Computed values

| Compound | Symmetry | Case | Functional | Remark | Result | experiment |
|---|---|---|---|---|---|---|
| indium tantalum oxide InTaO4 | P-4m2, No. 115 | - | PBE | - | average volume per atom 11.6 A^3/atom | InTaO4 (P2/c): volume 11.98 Å³/atom (diffraction) |
| Ba3ZrSn2O9 | P4/mmm | - | PBEsol | - | theoretical bandgap 1.47 eV | - |
| Li2NbBiO6 | R-3 | -3% biaxial strain in the (11-20) plane, other dimensions held | PET-MAD-S 1.6 (machine-learned potential) | - | energy relative to the unstrained structure 23.21 meV atom⁻¹; mean biaxial stress (tension positive) -11.89 GPa | - |
| CaSi2 | I41/amd | - | PBE | doubtful: it includes the strain energy of another functional's geometry | energy per atom referenced to form 1 in space group R-3m 20.40 meV atom⁻¹ | - |
| Bi3AsO7 | P-1, No. 2 | - | PBE0@PBE | - | theoretical bandgap 3.94 eV | - |
| tantalum tungsten molybdenum sulfide TaW2MoS8 | Pmm2, No. 25 | uniaxially strained by -3% along [100] | rev-vdW-DF2 | - | near-Fermi-level density of states (DOS, window half-width ≈ 0.4 eV) 0.283 states/eV per atom; energy relative to the unstrained structure 12.04 meV atom⁻¹; uniaxial stress (tension positive) -7.106 GPa | - |
| hexagonal close-packed Ir | - | +3% (11-20) biaxial strain, out-of-plane dimension fixed | WC | - | theoretical bandgap 0.00 eV | unstrained Ir (Fm-3m): band gap 0 eV (a metal, no gap) |
| Mn-Ga-Pb compound Mn2Ga7Pb3 | C2/c, No. 15 | - | PBE | - | average volume per atom 20.5 A^3/atom | - |